Computed values

At the PBE+D3(BJ) level, Ti2V2S7Se (Pm, No. 6) shows a near-Fermi-level density of states (DOS, window half-width ≈ 0.4 eV) of 0.432 states/eV per atom, a spin polarisation of the electronic states near the Fermi level of -12.82 % and a max. atomic spin moment ms of 0.770 μB. At the LDA level, Sr2NbSnO6 (P4/mmm) shows a ρ_calc of 6.185 g/cc, an average nearest-neighbour interatomic distance of 2.171 Å, a length of lattice vector a of 5.688 Å, a c of 4.006 Å and an average distance from the Nb site to its 6 nearest neighbors of 2.004 Å. According to r²SCAN, NiAs-type AlP (P63/mmc) has a lowest optical phonon frequency at Γ (imaginary shown as negative) of 180.5 cm^-1. According to PBE, CuMnV2Te7 (C2) has a net magnetic moment μ of 0.41 μB/atom. At the WC level, ZrMoN2 (P-6m2) shows a bulk elastic modulus of 248 GPa. At the rigid-ion Morse (force field) level, Mg2TiGeO6 (R3) (+1% biaxial strain in the (0001) plane) shows a strain energy Es of 2.703 meV per atom and a mean in-plane normal stress in the tension-positive convention of 4.191 GPa. According to r²SCAN, the lithium lead silicide LiPbSi (P63/mmc, No. 194) (remark: doubtful) has a near-Fermi-level density of states (DOS, window half-width ≈ 0.2 eV) of 0.356 states/eV per atom. According to GW (G0W0 from PBE), SnGeO4 (Cmmm) (+1% biaxial strain in the (001) plane) has a calculated lowest direct band-gap energy E_dir of 2.502 eV. According to LDA, TaAsCl (P63mc, No. 186) has a near-Fermi-level density of states (DOS, window half-width ≈ 0.4 eV) of 0.582 states/eV per atom. At the PBE level, an atomically thin sheet of BN shows an EA of 1.18 eV. At the PBE level, the lanthanum palladium silicide LaPd2Si3 (P6/mmm, No. 191) (remark: doubtful) shows a near-Fermi-level density of states (DOS, window half-width ≈ 0.2 eV) of 0.433 states/eV per atom. According to PBE, Cs3Cl2Br (Immm, No. 71) (ε = -3.6% along [100], all other strain components zero) has a strain energy Es of 4.517 meV per atom and an applied uniaxial stress (σ > 0 for tension) of -0.763 GPa. At the r²SCAN+D4 level, CuAu-ordered CuInTe2 (P-4m2) (at 2 GPa) shows a calculated Eg of 0.46 eV. In the lab, CuInTe2 (chalcopyrite, I-42d) at ambient pressure shows a band gap of 0.95 eV (298 K). According to PET-MAD-S 1.6 (machine-learned potential), the tantalum zirconium platinum telluride TaZrPt2Te8 (P2/m, No. 10) (remark: doubtful: it relaxed to a cell whose proportions differ from the given one's by over 8%) has a shear modulus (VRH average) of 11.70 GPa, an E_Hill of 30.97 GPa, a Poisson's ratio from the Hill-averaged bulk and shear moduli of 0.324, a polycrystalline longitudinal sound velocity of 2.373 km/s, an isotropic aggregate VS of 1.212 km/s and a ΘD (elastic) of 131.2 K. According to LDA, the lead gallium aluminum telluride PbGaAlTe4 (I222, No. 23) has a volume of 30.5 A^3/atom. At the SevenNet-l3i5+D3(BJ) (machine-learned potential) level, the sodium hafnium fluoride Na3HfF8 (Cmcm, No. 63) shows a volume of 15.3 A^3/atom. At the r²SCAN level, cubic perovskite LiBaF3 shows a volume of 12.8 A^3/atom. At the HSE06 level, 3C-AlN shows a calculated Eg of 4.57 eV. Measurements on it find a band gap of 5.34 eV (zinc blende, indirect). At the PBE level, BC2N (Pmm2) (-2.25% biaxial strain in the (100) plane) shows a static dielectric constant of 6.7. According to PBEsol, Ba2ZrTiO6 (P4/mmm) (+1% uniaxial strain along [001], other dimensions held) has a strain energy Es of 1.169 meV per atom and an applied uniaxial stress (σ > 0 for tension) of 3.038 GPa. According to PBE, the gallium aluminum arsenide GaAl2As3 (P3m1, No. 156) (fixed GaAl2P3 cell) has a calculated Eg of 1.23 eV. According to r²SCAN, YAlO3 (Imma) has an average electron effective mass of 0.78 mₑ. According to Stillinger-Weber (force field), ordered Cd0.5Hg0.5Se (P-4m2, No. 115) has a shear modulus (VRH average) of 24.59 GPa, an E_Hill of 63.81 GPa, a relative total energy (Pmn21 phase taken as zero) of 0.010 meV per atom, a Poisson's ratio from the Hill-averaged bulk and shear moduli of 0.298, a polycrystalline longitudinal sound velocity of 3.491 km/s and an isotropic aggregate VS of 1.874 km/s. According to PBE, Tl2As2SnS6 (P-3, No. 147) (under biaxial strain of -1.2% in the (0001) plane) has a volume of 26.7 A^3/atom. As measured, unstrained Tl2As2SnS6 (P-3) has a volume of 25.17 Å³/atom (diffraction).